Calculated properties

Formula  Space group  System  Method  Ionization potential [eV]  lab value
CaO₃Zr(010) surface  Cmcm, No. 63  t_film = 15.5 Å  HISS  4.3  -
NdO₃Sc(001) surface  Pnma, No. 62  t_film = 11.1 Å  DFT (PBEsol)  3.8  -
HgTe₂Zn(100) surface  Pna2₁, No. 33  t_film = 3.8 Å  vdW-DF-C09  5.3  -
HgSe₂Tl₂(010) surface  Pbam, No. 55  t_film = 17.1 Å  r2SCAN+rVV10  5.3  -
stishovite (SiO2)  P42/mnm  (100) surface, 4.2 Å film  DFT (PBEsol)  8.9  SiO2 (amorphous): ionisation energy = 9.4 eV
Cs2MgCl4  I4/mmm  (100) surface, 5.1 Å film  MVS  6.3  -
Br₂Cl₄Rb₂Ru(100) surface  I4/mmm, No. 139  t_film = 10.7 Å  DFT (r2SCAN)  6.1  -
Ag₂Cl₃Rb(010) surface  Immm, No. 71  t_film = 8.2 Å  DFT (PBEsol)  5.6  -
LuO₆ScY₂(010) surface  P2₁/c, No. 14  t_film = 10.9 Å  HISS  7.0  -
Mg₂O₇V₂(110) surface  C2/m, No. 12  t_film = 10.1 Å  hybrid DFT (HSE06)  8.6  -
Cl₆SrTh(101̄0) surface  R3̄, No. 148  t_film = 9.8 Å  SOGGA  6.6  -
CdSnO3  R3c  (11-20) surface, 8.3 Å film  PBEsol+D3  6.4  -
ZrSe2  R-3m  sheet, 3 layers  DFT (LDA)  5.8  ZrSe2 (P-3m1): ionisation energy = 6.12 eV (single crystal, (001) face, photoemission)
Bi₂GaSbTe₆  Pm, No. 6  free-standing 2D crystal, 2L  DFT (PBEsol)  5.0  -
Cd₂Mg₂S₅Zn(100) surface  Imm2, No. 44  t_film = 4.0 Å  DFT (PBEsol)  6.1  -
GaO₄Ta(001) surface  C2/m, No. 12  t_film = 6.4 Å  SOGGA  6.9  -
As₂SeTe₂  -  free-standing 2D crystal  hybrid DFT (HSE06)  5.2  -
AgNbRb₂S₄(100) surface  Fddd, No. 70  t_film = 5.8 Å  HSE12  4.4  -
InAl3N2As2  P3m1  (11-20) surface, 5.5 Å film  DFT (LDA)  5.2  -
KTlSe2  I4/mcm  (100) surface, 12.0 Å film  WC  5.6  -
As₃Ga₂In(100) surface  C2, No. 5  t_film = 6.1 Å  DFT (PBEsol)  4.9  -
HNaSb₂Sr₃(010) surface  Immm, No. 71  t_film = 12.2 Å  hybrid DFT (HSE06)  2.7  -
O₇Sc₂Zr₂(010) surface  C2/m, No. 12  t_film = 4.4 Å  HLE17  7.5  -
SrSeO4  P21/c  (001) surface, 3.5 Å film  mBEEF  7.6  -